DFT results

ThGd2SiO4N2 in Cmc21, No. 36 | HSE | cell volume per atom 14 Å³/atom
Ga12BiAs11 in P3m1 | r²SCAN | cell volume per atom 23 Å³/atom
Nb2RuIrAu2 in P2/m | GGA-PBEsol | cell volume per atom 16 Å³/atom
Zn9InC10N20 in P1, No. 1, spin polarisation off | r²SCAN | cell volume per atom 13 Å³/atom
Al17TiZr36C18 in P-6m2, No. 187 | r²SCAN | cell volume per atom 17 Å³/atom
W8AlY7O32 in P1, No. 1 | r²SCAN+U | cell volume per atom 13 Å³/atom
copper selenophosphate (Cu3PSe4) in I-42m, No. 121 | HSE06+D3 | cell volume per atom 20 Å³/atom; vs lab value: Cu3PSe4 (Pmn21): volume 20.39 Å³/atom (diffraction)
Rb8Cs6Si4Te3F24 in R-3m, No. 166 | r²SCAN | cell volume per atom 25 Å³/atom
Hf3N4 in I-43m | r²SCAN | cell volume per atom 13 Å³/atom; vs lab value: Hf3N4 (I-43d): volume 10.75 Å³/atom (diffraction)
PtSc6Cl10 in P-1 | HSEsol | cell volume per atom 24 Å³/atom
Ta2AlO6 in Cmmm, No. 65 | r²SCAN | cell volume per atom 11 Å³/atom
SnBaAs2 in I4/mcm, No. 140 | r²SCAN+rVV10 | cell volume per atom 28 Å³/atom
Au3GaAl8 in Pm-3m | r²SCAN | cell volume per atom 18 Å³/atom
ordered Hg0.5Cd1.5Ta2O7 in C2/m, No. 12 | HSE | cell volume per atom 13 Å³/atom
Ba40NbGeBi14O16 in I4/mmm, No. 139 | r²SCAN+rVV10 | cell volume per atom 34 Å³/atom
CaBe8N6 in R-3 | r²SCAN | cell volume per atom 8 Å³/atom
Tc3Sb3As4 in Im-3m, No. 229 | r²SCAN+rVV10 | cell volume per atom 19 Å³/atom
Ga16Y7Sb in Amm2, No. 38 | r²SCAN | cell volume per atom 21 Å³/atom
TaCe6N8 in Fm-3m, No. 225 | r²SCAN | cell volume per atom 16 Å³/atom
CeHf3O8 in P-1 | r²SCAN | cell volume per atom 12 Å³/atom
Pb3Hf6C4 in P63/mmc, No. 194 | r²SCAN | cell volume per atom 18 Å³/atom
Sr7Ag7CuCd(AsO4)8 in Cm | HSE | cell volume per atom 15 Å³/atom
ZrCuCsSe3 in Cmcm, No. 63 | r²SCAN | cell volume per atom 27 Å³/atom; vs lab value: volume 26.32 Å³/atom (153 K, diffraction)
Mn3Zr2Ge in R-3m, No. 166 | r²SCAN | cell volume per atom 17 Å³/atom
Ge5TeSe4 in Cm | r²SCAN | cell volume per atom 25 Å³/atom
Hf3Pb2B4 in P-6m2 | GGA-PBEsol | cell volume per atom 15 Å³/atom
Ag5Ba6Te9 in Cm, No. 8 | r²SCAN | cell volume per atom 37 Å³/atom
VMnO2 in R-3m, No. 166 | r²SCAN+U | cell volume per atom 10 Å³/atom
gadolinium dioxycarbonate (Gd2O2(CO3)) in Pbcn, No. 60 | r²SCAN | cell volume per atom 12 Å³/atom
WTaTe2S2 in R-3m, No. 166 | optB86b-vdW | cell volume per atom 22 Å³/atom
karrooite (magnesium dititanate) | GGA-PBEsol | cell volume per atom 11 Å³/atom; vs lab value: volume 11.37 Å³/atom (diffraction)
YKO2 in R-3m, No. 166 | LAK | cell volume per atom 16 Å³/atom